First-principles data

Within r2SCAN, monoclinic Sn$_{3}$GePb$_{3}$ in No. 8 is found to have a D$_{calc}$ of 6.908 g/cm^3, an average nearest-neighbor distance of 2.805 Å, a unit cell dimension a of 15.51 Å, a length of lattice vector b of 4.656 Å, a c-axis length of 14.07 Å and a conventional unit-cell parameter β of 96.05 degrees.
Within PBE+D4, rhombohedral zinc(II) selenide in No. 160 (+1.5% biaxial strain in the (0001) plane, other dimensions held) is found to have an electron effective mass of 0.09 m₀. As measured, unstrained ZnSe (F-43m) has an electron mass of 0.16 m_e (zone-centre band edge, estimated for 0 K).
Within PBE, a sheet of SbP (remark: doubtful: it includes the strain energy of another functional's geometry) is found to have an E$_{form}$ of 0.14 eV per atom.
Within PET-OMat-S (machine-learned potential), hexagonal HfCu$_{3}$ in No. 194 is found to have an elastic tensor component C$_{44}$ of 31.78 GPa, a Hill-averaged Poisson ratio of 0.404, a longitudinal sound speed in the polycrystalline material of 3.958 km/s, a polycrystalline transverse sound velocity of 1.591 km/s and a Debye temperature derived from elastic moduli of 219.7 K.
Sc4InN5 in Immm was studied in PET-OMat-S (machine-learned potential) (remark: without LO-TO splitting), where its maximum zone-center phonon frequency (no LO-TO splitting) equals 609 cm^-1.
orthorhombic Ru$_{2}$Cl$_{3}$Br$_{3}$ in No. 38 was studied in vdW-DF-C09, where its calculated E$_{g}$ equals 0.00 eV.
V2Se5 in I4/mmm was studied in revPBE, where its near-Fermi-level density of states (DOS, window half-width ≈ 0.2 eV) equals 0.754 states/eV per atom.
Within PBEsol, trigonal KMgBiH₆ in P3m1, #156 is found to have an E$_{form}$ of 0.11 eV per atom.
TaTiN2 in P4/mmm (+0.8% biaxial strain in the (001) plane) was studied in revPBE, where its lowest Γ-point phonon frequency excluding acoustic modes (imaginary reported as negative) equals 140.9 cm^-1.
Within vdW-DF, cubic Pd$_{3}$Fe in No. 225 (remark: doubtful: it includes the strain energy of another functional's geometry) is found to have a total-energy difference E − E_Pm-3m of 61.54 meV per atom.
CLYC (cesium lithium yttrium chloride) (-0.8% uniaxial strain along [001]) was studied in PBE, where its static relative permittivity equals 14.4.
LuScPCl in R3m was studied in SevenNet-0 (machine-learned potential), where its elastic tensor component C$_{44}$ equals 30.85 GPa, its Hill-averaged Poisson ratio equals 0.245, its longitudinal sound speed in the polycrystalline material equals 3.418 km/s, its polycrystalline transverse sound velocity equals 1.987 km/s and its Debye temperature derived from elastic moduli equals 242.8 K.
Within PBEsol, ZrNbHf2Si4 in Pmmm is found to have a near-Fermi-level density of states (DOS, window half-width ≈ 0.2 eV) of 0.499 states/eV per atom.
Li2Ni3Ga in R-3m was studied in PET-OMat-S (machine-learned potential) (remark: without LO-TO splitting), where its maximum zone-center phonon frequency (no LO-TO splitting) equals 357 cm^-1.
monoclinic Ta$_{3}$VSe$_{10}$ in No. 8 was studied in PBE, where its near-Fermi-level density of states (DOS, window half-width ≈ 0.4 eV) equals 0.520 states/eV per atom.
Within optB88-vdW, β-HGaO$_{2}$ (+2% biaxial strain in the (001) plane) is found to have a calculated E$_{g}$ of 2.98 eV. In the lab, HGaO2 (Pnma) shows a band gap of 5.27 eV (film).
Within LDA, L12 AuAg$_{3}$ (on the lattice of MgAg3) (remark: doubtful) is found to have an average v$_{F}$ of 11.18 10⁵ m/s.
Within PBE+D3, Ba2O3 in I41md (remark: doubtful) is found to have a m$_{h}$* (harmonic average over directions) of 1.735 m₀.
orthorhombic SnHfO$_{4}$ in No. 65 was studied in PW91, where its calculated E$_{g}$ equals 2.18 eV.
Within PET-OMat-S (machine-learned potential), elpasolite CLLC is found to have a volume of 31.9 Å3/atom.
Within WC, rhombohedral PbSnSbBi in No. 160 (at 1.5 GPa) is found to have a near-Fermi-level density of states (DOS, window half-width ≈ 0.2 eV) of 0.584 states/eV per atom.
Within PBEsol, orthorhombic MnNiF$_{4}$ in No. 65 (+1.5% biaxial strain in the (100) plane) is found to have a net magnetic moment μ of 0.50 μ_B/atom.
tetragonal ZrHfO$_{4}$ in No. 115 (+2% biaxial strain in the (001) plane, other dimensions held) was studied in PBE (remark: without LO-TO splitting), where its maximum zone-center phonon frequency (no LO-TO splitting) equals 604 cm^-1.
Within HSE06@PBE, orthorhombic Pb$_{2}$AsI in No. 38 (at 2 GPa) is found to have a calculated E$_{g}$ of 0.44 eV.
tetragonal Sr$_{2}$PbTiO$_{6}$ in No. 87 was studied in rSCAN (remark: doubtful: it includes the strain energy of another functional's geometry), where its E$_{form}$ equals -2.71 eV per atom.
trigonal CoNi$_{2}$Si$_{6}$ in No. 164 (-3% biaxial strain in the (0001) plane) was studied in PBEsol, where its volume equals 12.2 Å3/atom.
monoclinic HfZr$_{3}$O$_{8}$ in No. 3 was studied in PBE, where its volume equals 12.7 Å3/atom.
Within PBE, orthorhombic SnCdZnO$_{3}$ in No. 44 is found to have a volume of 16.2 Å3/atom.
antiperovskite Mn$_{3}$GaC in No. 221 (spins ferromagnetic) was studied in PBE, where its net magnetic moment μ equals 0.77 μ_B/atom. Measurements on Mn3GaC (cubic perovskite, Pm-3m) find a saturation moment per atom of 0.852 μB (ferromagnetic cubic phase).
monoclinic InSc$_{3}$AlN$_{5}$ in No. 8 was studied in r2SCAN, where its volume equals 11.1 Å3/atom.
VNbC2 in P-6m2 was studied in revPBE, where its E$_{form}$ equals -0.40 eV per atom.
Within LDA, trigonal SbB$_{2}$N$_{3}$ in No. 156 (remark: doubtful: it includes the strain energy of another functional's geometry) is found to have an E$_{form}$ of -0.13 eV per atom.